Simulation summary

According to r2SCAN, LaCsSe2 (R-3m) has a stiffness matrix element C13 of 20.62 GPa, a stiffness matrix element C33 of 57.77 GPa, a stiffness matrix element C44 of 18.99 GPa, a Poisson's ratio ν_H in the Hill approximation of 0.263, a longitudinal wave velocity of the polycrystalline aggregate of 3.471 km/s and a transverse sound velocity v_t of the polycrystalline aggregate of 1.967 km/s.

According to rev-vdW-DF2, Ge2Ga2Te5 (P-3m1, no. 164) (+1% (0001) biaxial strain) (remark: doubtful) has a strain energy E_s of 1.078 meV/atom.

At the LDA level, La2MnZnAs2S2 (P-4m2) shows a net magnetic moment μ of 0.00 μB/atom.

At the r²SCAN+rVV10 level, NbW3C4 (Fmm2, no. 42) (remark: doubtful: it includes the strain energy of another functional's geometry) shows an enthalpy of formation of -0.24 eV per atom.

According to r2SCAN, Na2ScTiO4 (P2/m, no. 10) (+0.8% (001) biaxial strain) has a mean atomic volume of 11.3 Å³/atom.

According to PBEsol, Pd2CuAuZn (Cmcm, no. 63) (keeping the Pd2AgAuZn lattice) has a density of states within about 0.2 eV of the Fermi energy of 0.300 states/eV per atom.

At the r2SCAN level, Cu3Au-type PdCu3 (uniaxial strain ε = -2% along [001]) shows a volumetric mass density of 9.955 g/cm³, an avg. NN distance r_NN of 2.585 angstrom, a shortest bond length from Pd to its first coordination sphere of 2.585 angstrom, a longest center-to-vertex distance in the Pd coordination polyhedron of 2.622 angstrom and a mean lateral strain ε_lat of 0.844 %.

At the r2SCAN level, Nb7Ni (Im-3m, no. 229) (keeping the V7Ni lattice) shows a density of states within about 0.2 eV of the Fermi energy of 0.689 states/eV per atom, a VRH shear modulus G of 139.2 GPa, a modulus of elasticity (Hill average) of 379.9 GPa, a stiffness matrix element C11 of 662.5 GPa, a stiffness matrix element C12 of 369.3 GPa and a stiffness matrix element C44 of 134.5 GPa.

According to r²SCAN0, Ag4Cl2IBr (C2, no. 5) has a theoretical bandgap of 3.49 eV.

According to PBEsol, InGa3Al3As7 (R3m, no. 160) (keeping the InGa3Al3P7 lattice) has a VRH shear modulus G of 38.19 GPa, a modulus of elasticity (Hill average) of 102.6 GPa, a stiffness matrix element C11 of 168.5 GPa, a stiffness matrix element C12 of 82.38 GPa and a stiffness matrix element C13 of 74.16 GPa.

According to PBEsol, thiogallate-type CdAl2Se4 (+1.6% (001) biaxial strain) has a strain energy E_s of 1.475 meV/atom and a mean biaxial stress (tension positive) of 0.612 GPa.

According to HSE06, LiHg2TlO4 (I-42m, no. 121) has a mean atomic volume of 15.7 Å³/atom.

According to HSE06, La3YLu2O9 (P3m1, no. 156) (-1% (10-10) biaxial strain) has a theoretical bandgap of 5.29 eV.

According to SevenNet-l3i5 (machine-learned potential), anatase-type ZrO2 (I41/amd) has a mean atomic volume of 14.9 Å³/atom. Experimentally, ZrO2 (P21/c) has a volume of 11.74 Å³/atom (diffraction).

According to PET-OMat-S (machine-learned potential), K2LiMnH6 (P-3m1, no. 164) has a mean atomic volume of 13.9 Å³/atom.

At the MS-PBEl level, Ni3B2 (Immm, no. 71) shows a density of states within about 0.2 eV of the Fermi energy of 0.358 states/eV per atom.